{"compound": "Mg4Sn3", "space_group": "No. 71", "method": "DFT-PBEsol", "volume [Å³/atom]": 23}
{"compound": "AlCoMnTa", "space_group": "No. 216", "method": "DFT-HSE06", "theoretical smallest direct gap [eV]": 1.575}
{"compound": "CCdMnSc2", "space_group": "No. 123", "method": "PBEsol+DMFT", "largest lasting moment of a d shell in the paramagnet [μB]": 2.172, "largest instantaneous moment of a d shell [μB]": 2.792}
{"compound": "Br4CdNa2", "space_group": "No. 65", "system": "uniaxial ε_[001] = -2.25%, ε_⊥ = 0", "method": "DFT-r2SCAN", "median energy of the optical transitions [eV]": 8.886, "energy relative to the unstrained cell [meV/atom]": 2.154, "uniaxial stress, positive in tension [GPa]": -0.948}
{"compound": "B2S4Sr", "space_group": "No. 66", "method": "DFT-PBEsol", "remark": "doubtful", "hole mass (harmonic mean over directions) [m_e]": 0.697}
{"compound": "RuPd3", "space_group": "Pm-3m", "method": "OFR2", "energy of formation [eV/atom]": 0.2}
{"compound": "CdS6Zn5", "space_group": "No. 146", "method": "mBJ", "mean electron mass [m_e]": 0.27}
{"compound": "ordered WSe1.2Te0.8", "space_group": "No. 164", "method": "rev-vdW-DF2", "theoretical band gap [eV]": 0.0}
{"compound": "γ′-Ni3Al", "space_group": "Pm-3m", "method": "SevenNet-0 (machine-learned potential)", "shear modulus (Hill average) [GPa]": 69.54, "Young's modulus (Hill average) [GPa]": 183.7, "elastic constant C11 [GPa]": 220.5, "elastic constant C12 [GPa]": 145.9, "elastic constant C44 [GPa]": 105.4, "Poisson's ratio (Hill average)": 0.321, "measured": "shear modulus 77.3 GPa (L1_2), Young's modulus 200 GPa (L1_2, 298 K), C11 223 GPa (L1_2, single crystal, 298 K), C12 148.6 GPa (cubic L12, single crystal), C44 124 GPa (single crystal), Poisson's ratio 0.3 (L1_2)"}
{"compound": "ordered Ti0.5Zr0.5S1.75Se0.25", "space_group": "No. 156", "method": "r²SCAN+D3(BJ)", "energy of formation [eV/atom]": -1.6}
{"compound": "Ba2CuAg3O4", "space_group": "C2/m", "system": "+2.4% biaxial strain in the (001) plane, other dimensions held", "method": "DFT-PBEsol", "mean electron mass [m_e]": 1.19}
{"compound": "BaO9Sr2Ti3", "space_group": "No. 164", "system": "biaxial ε_∥ = +2.4%, (0001) plane", "method": "rigid-ion Morse (force field)", "energy relative to the unstrained cell [meV/atom]": 15.92, "mean in-plane stress, positive in tension [GPa]": 8.222}